- M-fergusonite dysprosium tantalate: r²SCAN cell volume per atom 12.2 Å³/atom; vs observed: DyTaO4 (P2/c): volume 12.36 Å³/atom (diffraction)
- Y8CN3 in R-3m: r²SCAN cell volume per atom 21.6 Å³/atom
- Y3RhGa3 in C2/m: r²SCAN cell volume per atom 21.9 Å³/atom
- BaRhZn3 in Imma: r2SCAN+rVV10 cell volume per atom 21.9 Å³/atom
- ZnMo2Re2S8 in Imm2: r2SCAN+rVV10 cell volume per atom 17.2 Å³/atom
- Pd2AuGa in I4/mmm: r2SCAN+rVV10 cell volume per atom 15.2 Å³/atom
- HgP2 in P4_32_12: HSE06 cell volume per atom 23.0 Å³/atom
- ZrNbCu in P4/nmm: r²SCAN cell volume per atom 17.5 Å³/atom
- KP in P212121: r2SCAN+rVV10 cell volume per atom 27.1 Å³/atom; vs observed: volume 27.59 Å³/atom (diffraction)
- ZrRhZn in Cmcm: r²SCAN cell volume per atom 16.8 Å³/atom
- CaAl2Si2-type BaCd2As2: r²SCAN cell volume per atom 27.7 Å³/atom
- Ta6Zn7 in R-3m: r²SCAN cell volume per atom 15.3 Å³/atom
- Gd2Tl3Sn3 in Pmmm: r²SCAN cell volume per atom 26.6 Å³/atom
- YMg32Rh31Si32 in Cm: r²SCAN cell volume per atom 15.5 Å³/atom
- Pd7CdAs2 in I4/mmm: r²SCAN cell volume per atom 16.4 Å³/atom
- La2AgIn8 in P4/mmm: revTPSS cell volume per atom 25.2 Å³/atom